monoclinic Al₂TeS₂ in Cc, No. 9
functional: HSE
heat of formation: -0.94 eV per atom

hexagonal Cs₆ReAs₄ in P6₃mc, No. 186
functional: r2SCAN+rVV10
heat of formation: -0.52 eV per atom

Y5SnTe4 in I4/m
functional: r²SCAN
heat of formation: -1.46 eV per atom

trigonal AgSn₂Se₃ in P3̄m1, No. 164
functional: r2SCAN+rVV10
heat of formation: -0.36 eV per atom

monoclinic Sc₂RuSi₂ in C2/m, No. 12
functional: r²SCAN
heat of formation: -0.93 eV per atom

orthorhombic V₃Zn in Cmmm, No. 65
functional: r²SCAN
heat of formation: -0.04 eV per atom

trigonal ZrTe₂ in P3̄m1, No. 164
functional: vdW-DF3-opt2
heat of formation: -0.90 eV per atom
expt.: formation enthalpy -294.1 kJ/mol, or -1.016 eV/atom (powder, 298.15 K, fluorine combustion calorimetry)

monoclinic NaSnF₅ in C2/c, No. 15
functional: r²SCAN
heat of formation: -2.83 eV per atom